| formula | space group | system | method | volume [Å³/atom] | experiment |
|---|---|---|---|---|---|
| Sc₂MgSe₄ spinel | - | - | AM05 | 25 | - |
| trigonal KRb₂At₃ | P3̄m1, no. 164 | - | DFT (PBEsol) | 50 | - |
| orthorhombic Ti-Li-Al compound Ti₃LiAl₂ | Cmmm, no. 65 | - | DFT (PBEsol) | 16 | - |
| trigonal sodium tin iridium hydride NaSnIrH₆ | P3m1, no. 156 | - | PET-MAD-S 1.6 (machine-learned potential) | 12 | - |
| monoclinic indium aluminum phosphide InAlP₂ | C2/m, no. 12 | - | GFN1-xTB (tight binding) | 19 | - |
| tetragonal ruthenium germanide Ru₂Ge₃ | P4̄c2, no. 116 | +1.5% biaxial strain in the (001) plane | r2SCAN meta-GGA | 16 | unstrained Ru2Ge3 (P-4c2): volume 14.76 Å³/atom (diffraction) |
| orthorhombic scandium selenide Sc₂Se₃ | Immm, no. 71 | +1% uniaxial strain along [010] | PET-OMat-S (machine-learned potential) | 25 | - |
| B2 AlRh | - | +1% uniaxial strain along [110] | r2SCAN+D3(BJ) | 13 | - |
| tetragonal YBaO₂Cl | P4mm, no. 99 | - | r2SCAN meta-GGA | 23 | - |
| tetragonal calcium titanium nitride CaTiN₂ | P4/nmm, no. 129 | - | PET-MAD-S 1.6 (machine-learned potential) | 14 | CaTiN2 (Pmmn): volume 13.41 Å³/atom (293 K, diffraction) |
| HfInS | P4/nmm | - | rev-vdW-DF2 | 20 | - |
| Sc2RuCo | Fm-3m | - | MS2 | 16 | - |
| MgLa2GeO6 | R-3 | +3% uniaxial strain along [11-20] | PBEsol+D3(BJ) | 12 | - |
| hexagonal Zr₂N₂Te | P6₃/mmc, no. 194 | - | r2SCAN-L | 17 | - |
| CaAuAs | Cmcm | - | PBEsol0 | 22 | - |
| tetragonal Al₄GaP₂As₃ | I4̄m2, no. 119 | -1.5% uniaxial strain along [110] | r2SCAN meta-GGA | 22 | - |
| hexagonal Ba-Rh-Zn compound BaRh₂Zn₃ | P6/mmm, no. 191 | - | r2SCAN meta-GGA | 19 | - |
| hcp Li | P63/mmc | - | PET-OMAD-S (machine-learned potential) | 20 | volume 21.34 Å³/atom (78 K, diffraction) |
| tetragonal W-Pt compound WPt₃ | I4/mmm, no. 139 | - | r2SCAN meta-GGA | 15 | - |
| monoclinic Pd₂S₂IBr₃ | Pm, no. 6 | - | r2SCAN+rVV10 | 24 | - |
| cubic cadmium zinc oxide Cd₃ZnO₄ | P4̄3m, no. 215 | -0.5% biaxial strain in the (110) plane | DFT (PBEsol) | 15 | - |
| Ti3S3Se2Te | R3 | +3.6% uniaxial strain along [0001] | rVV10 | 23 | - |
| tetragonal Au-Cu compound Au₄Cu | I4/mmm, no. 139 | - | HSE12 | 16 | - |
| rhombohedral lead scandium tin oxide PbSc₂SnO₆ | R3, no. 146 | - | DFT (PBEsol) | 13 | - |
| Nb3V2CN4 | P3m1 | - | DFT (PBEsol) | 10 | - |
| MnAl5 | P-62m | +1.5% biaxial strain in the (0001) plane | DFT (PBEsol) | 14 | - |
| tetragonal Ru-Ni-Cu-Al compound RuNiCuAl₃ | P4mm, no. 99 | - | DFT (PBEsol) | 13 | - |
| orthorhombic In₄Sb₃Se | Pmm2, no. 25 | - | SevenNet-l3i5 (machine-learned potential) | 29 | - |
| A15 AuTa₃ | - | -0.5% uniaxial strain along [001] | SCAN+rVV10 | 17 | unstrained AuTa3 (Pm-3n): volume 17.78 Å³/atom (diffraction) |
| tetragonal PoAl₂S₄ | I4/m, no. 87 | - | rVV10+SOC | 25 | - |
| K5InO2S | P4/mmm | - | HSE06 hybrid DFT | 29 | - |
| tetragonal Br | I4/m, no. 87 | - | r2SCAN+rVV10 | 35 | Br (Cmce): volume 32.57 Å³/atom (123 K, diffraction) |